{"compound": "Hf3ZrN2", "space_group": "Amm2", "method": "DFT-PBE", "ΔEf [eV atom⁻¹]": -1.26}
{"compound": "ordered Hf0.5Zr0.25Ti0.25N", "space_group": "Pmm2, #25", "method": "PET-MAD-S 1.6 (machine-learned potential)", "ΔEf [eV atom⁻¹]": -1.93}
{"compound": "Co2Pd4Ge2Si", "space_group": "Pm, #6", "method": "DFT-r2SCAN", "total magnetic moment per atom [μB/atom]": 0.22}
{"compound": "zincblende aluminum nitride", "experimental value": "AlN (F-43m): smallest direct gap = 5.93 eV (film, spectroscopic ellipsometry)", "method": "HSE06@PBE", "calculated minimum direct energy gap [eV]": 5.514}
{"compound": "bismuth tetroxide", "space_group": "P4_2/mnm, #136", "system": "+1.2% uniaxial strain along [001]", "experimental value": "unstrained BiO2 (P21/m): volume = 23.80 Å³/atom (298 K, diffraction)", "method": "DFT-r2SCAN", "volume per atom [Å3/atom]": 15.4}
{"compound": "Zr2NCl", "space_group": "P-6m2", "method": "DFT-PBE", "volume per atom [Å3/atom]": 15.2}
{"compound": "C15 ZrW2", "system": "-2.4% biaxial strain in the (001) plane", "experimental value": "unstrained ZrW2 (Fd-3m): band gap = 0 eV (a metal, no gap)", "method": "DFT (LDA)", "calculated energy gap [eV]": 0.00}
{"compound": "Au2AgGe", "space_group": "Amm2, #38", "method": "DFT-r2SCAN", "density [g cm⁻³]": 13.48, "nearest-neighbor distance averaged over all atoms [angstrom]": 2.851, "lattice constant a [angstrom]": 4.738, "length of lattice vector b [angstrom]": 5.769, "lattice constant c [angstrom]": 10.36, "avg. NN distance at the Ge site (12 neighbors) [angstrom]": 2.926}
{"compound": "PbGe2C", "space_group": "R3m", "system": "+0.8% biaxial strain in the (11-20) plane", "method": "PET-MAD-S 1.6 (machine-learned potential)", "volume per atom [Å3/atom]": 21.2}
{"compound": "silicon-XII", "system": "+2% biaxial strain in the (0001) plane", "method": "DFT-PBE", "total energy per atom referenced to zero strain [meV/atom]": 8.453, "mean in-plane normal stress in the tension-positive convention [GPa]": 3.638}
{"compound": "VSe2", "system": "sheet", "method": "DFT-PBE", "remark": "doubtful", "total magnetic moment per atom [μB/atom]": 0.23}
{"compound": "Fe3Co2Pt", "space_group": "P-3m1, #164", "method": "EAM (force field)", "volume per atom [Å3/atom]": 11.5}
{"compound": "ordered Ga0.75Al0.25P0.75As0.25", "space_group": "Amm2, #38", "method": "GFN1-xTB (tight binding)", "volume per atom [Å3/atom]": 22.4}
{"compound": "B2NP", "space_group": "R3m, #160", "system": "+0.8% biaxial strain in the (11-20) plane", "method": "GFN1-xTB (tight binding)", "remark": "without LO-TO splitting", "highest-frequency Γ mode without LO–TO splitting [1/cm]": 933}
{"compound": "ordered In0.5Al1.5O3", "space_group": "R3, #146", "method": "PBE+D2", "calculated minimum direct energy gap [eV]": 3.604}
{"compound": "Sb2SSe2", "space_group": "P3m1, #156", "system": "at 3 GPa", "method": "vdW-DF-cx", "volume per atom [Å3/atom]": 25.3}